DFT results

- inverse perovskite lithium barium fluoride: revPBE (remark: of the electrons alone, at long wavelengths) refractive index n 1.59, birefringence magnitude 0.000; vs experimental value: refractive index 1.5 (at 589 nm)
- spinel mercury chromium sulfide, based on the r2SCAN crystal structure: r²SCANh calculated band gap 1.01 eV; vs experimental value: optical gap 1.4 eV (spinel, 298 K)
- fluorite urania: r²SCAN0 calculated minimum direct band gap 3.75 eV; vs experimental value: band gap 2.1 eV (fluorite (cubic), single crystal, spectroscopic ellipsometry)
- CdCl2-type nickel(II) iodide: DFT-PBEsol calculated band gap 0.10 eV; vs experimental value: band gap 1.4 eV (300 K, photocurrent spectroscopy)
- rhombohedral samarium: rVV10 (remark: 4f moments left out) local spin moment on Sm 0.00 μB; vs experimental value: ordered moment 0.1 μB (rhombohedral, for Sm)
- Mn3Al2Si3O12 [Ia-3d, cubic]: DFT (r2SCAN) calculated band gap 3.61 eV
- Bi2Fe4O9 [Pbam, orthorhombic]: hybrid DFT (HSE06) (remark: in its own antiferromagnetic order) magnetic moment 0.00 Bohr magnetons per atom
- Ru (ruthenium metal): r²SCAN0 volume 13.1 Å^3/atom; vs experimental value: volume 13.57 Å³/atom (diffraction)
- MgAl2O4 spinel [Fd-3m], on the r2SCAN structure: DD-RSH-CAM calculated band gap 9.32 eV
- Ba3Ta2Se9 [P21/c, monoclinic], cell and ions relaxed in r2SCAN+rVV10: G₀W₀@HSE06 calculated minimum direct band gap 2.39 eV; vs experimental value: band gap 1.6 eV (monoclinic Ba3TM2Se9 type, powder, 298 K, UV-vis diffuse reflectance)
- YAG (yttrium aluminum garnet) [Ia-3d, cubic]: revPBE static dielectric constant 13.1; vs experimental value: static permittivity 10.6 (garnet, single crystal, microwave frequency)
- AlB2-type chromium diboride [P6/mmm, hexagonal]: DFT-PBE local spin moment on Cr 1.19 μB; vs experimental value: ordered moment 0.5 μB (for Cr, in a cycloidal order, by neutron scattering, on a very thin sample)
- Cd2SnO4 (cadmium orthostannate) [Pbam, orthorhombic], based on the r2SCAN crystal structure: hybrid DFT (HSE06) calculated band gap 2.05 eV
- orthorhombic tantalum(V) nitride: DFT (r2SCAN) volume 12.8 Å^3/atom; vs experimental value: volume 12.73 Å³/atom (diffraction)
- KYbSiS4 [P21, monoclinic]: DFT (r2SCAN) lattice constant a 6.409 angstrom, length of lattice vector b 6.625 angstrom, c-axis length 8.553 angstrom, angle between the a and c axes 107.21 degrees; vs experimental value: a = 6.316, b = 6.557, c = 8.571 Å (single crystal, 298 K, single-crystal X-ray diffraction, on the paper's own axes)
- TiCl4 (titanium(IV) chloride) [P21/c, monoclinic]: hybrid DFT (HSE06) (remark: it relaxed far from the starting structure) lattice constant a 10.922 angstrom, length of lattice vector b 7.104 angstrom, c-axis length 10.912 angstrom, angle between the a and c axes 103.69 degrees
- hcp magnesium metal [P63/mmc, hexagonal]: LAK G (polycrystalline average) 25.1 GPa, effective isotropic Young modulus Y 62.9 GPa, polycrystalline Poisson's ratio ν 0.251, elastic constant C11 77.7 GPa, elastic constant C12 31.2 GPa, elastic constant C13 21.3 GPa; vs experimental value: shear modulus 16.7 GPa (hcp, single crystal, minimum over crystal directions), Young's modulus 45 GPa (hexagonal), Poisson's ratio 0.29 (hcp, polycrystal), C11 59.7 GPa (hcp, single crystal, 298 K), C12 25.61 GPa (single crystal, 298 K), C13 21.7 GPa (hexagonal, single crystal, 293 K, ultrasonic)
- T′-neodymium cuprate: r²SCAN+D4 (remark: without LO-TO splitting) maximum zone-center phonon frequency (no LO-TO splitting) 518 cm-1; vs experimental value: highest zone-centre phonon 510 cm⁻¹ (single crystal, 300 K, infrared reflectance)
- CsSbSe2 [P21/c, monoclinic]: rVV10 lattice constant a 7.716 angstrom, length of lattice vector b 10.164 angstrom, c-axis length 7.576 angstrom, angle between the a and c axes 102.21 degrees
- A15 V3Sn: AM05 volume 14.7 Å^3/atom; vs experimental value: volume 14.99 Å³/atom (diffraction)
- rock-salt rubidium iodide [Fm-3m, cubic]: r²SCAN0 (remark: of the electrons alone, at long wavelengths) refractive index n 1.60, birefringence magnitude 0.000; vs experimental value: refractive index 1.62 (at 1550 nm)
- Fe2BP3O12 [P63/m, hexagonal]: revPBE heat of formation -1.83 eV per atom
- brucite (magnesium dihydroxide): r²SCANh lattice constant a 3.135 angstrom, c-axis length 4.676 angstrom; vs experimental value: a = 3.13, c = 4.74 Å (brucite)
- Bi4Si3O12 [I-43d]: revPBE G (polycrystalline average) 44.4 GPa, effective isotropic Young modulus Y 98.8 GPa, polycrystalline Poisson's ratio ν 0.112, elastic constant C11 102 GPa, elastic constant C12 12.6 GPa, elastic constant C13 12.6 GPa
- ceria (cerium dioxide): revPBE G (polycrystalline average) 64.6 GPa, effective isotropic Young modulus Y 171 GPa, polycrystalline Poisson's ratio ν 0.326, elastic constant C11 319 GPa, elastic constant C12 86.4 GPa, elastic constant C13 86.4 GPa; vs experimental value: shear modulus 82.7 GPa (cubic fluorite, ceramic, ultrasonic shear sound speed and XRD density), Young's modulus 249 GPa (fluorite, polycrystal, 298 K), Poisson's ratio 0.3 (fluorite), C11 403 GPa (fluorite, single crystal, 298 K), C12 105 GPa (Brillouin scattering)
- marcasite-type ruthenium diantimonide, based on the r2SCAN crystal structure: hybrid DFT (HSE06) calculated band gap 0.49 eV; vs experimental value: band gap 0.3 eV (powder, 300 K, thermal activation of conductivity)
- InN (indium(III) nitride): rev-vdW-DF2 vL 5.39 km/s, transverse speed of sound 2.79 km/s, ΘD 369 K; vs experimental value: Debye temperature 660 K (calorimetric, fit over narrow temperature range, heat capacity Debye fit)
- BeSO4 (beryllium sulphate) [I-4, tetragonal]: DFT (LDA) lattice constant a 4.429 angstrom, c-axis length 6.864 angstrom; vs experimental value: a = 4.49, c = 6.9 Å (diffraction)
- γ-cuprous chloride, based on the r2SCAN crystal structure: DD-RSH-CAM with spin-orbit coupling calculated band gap 4.15 eV; vs experimental value: band gap 3.4 eV (sphalerite, 4.2 K, direct)
- D022 tantalum trialuminide: r²SCAN+D3 heat of formation -0.38 eV per atom; vs experimental value: formation enthalpy -95.3 kJ/mol (298 K, Knudsen effusion mass spectrometry)
- rutile stannic oxide: MS2 (remark: without LO-TO splitting) maximum zone-center phonon frequency (no LO-TO splitting) 726 cm-1; vs experimental value: highest zone-centre phonon 779.2 cm⁻¹ (rutile, powder, Raman)
- cubic triniobium tin: vdW-DF2 magnetic moment 0.00 Bohr magnetons per atom